Q: What does HSE06@PBE give for LiAsSe2 (space group #12)?
A: The calculated widest gap near the Fermi level is 0.749 eV and the calculated gap between filled and empty levels is 0.749 eV.
When LiAsSe2 (Cc) is measured, the band gap is 1.06 eV (powder).

Task: estimate the r²SCAN result for the (010) surface of TiGeSi (space group P21/c) (4.9 Å film) (remark: doubtful: it includes the strain energy of another functional's geometry).
Answer: surface energy 1.74 J/m2

Q: What does HSE06@PBE give for tantalum pentoxide (space group #65)?
A: The calculated widest gap near the Fermi level is 4.009 eV and the calculated gap between filled and empty levels is 4.009 eV.
In the lab, Ta2O5 (orthorhombic) shows a band gap of 4.1 eV.

Q: What does WC give for the (100) surface of Cd2ZnS2Se (space group I-4m2) (8.1 Å film)?
A: The calculated band gap is 1.47 eV.

Q: What does PBE+rVV10L give for a sheet of NbWS2Se2 (space group Cm) (2 layers) (remark: doubtful)?
A: The work function is 5.83 eV.

Task: estimate the GGA-PBE result for the (110) surface of tantalum carbide (space group #216) (5.1 Å film) (remark: doubtful: it includes the strain energy of another functional's geometry).
Answer: surface energy 2.26 J/m2
In experiments on TaC (phase not stated), the mean surface energy is 1.29 J/m² (1373 K).

Q: What does GGA-PBE give for In4NiAg (space group #97)?
A: The volume is 21.3 Å³/atom.

Q: What does GGA-PBE give for a Bi atom occupying a Sn lattice site in ordered Sn0.1Ge0.1Si0.8 (space group #160) (1 in 4)?
A: The lattice constant a is 3.973 Å, the lattice constant c is 48.80 Å, the mean distance from the doped site to its 4 nearest neighbours is 2.661 Å and the change in volume per atom is 0.282 %.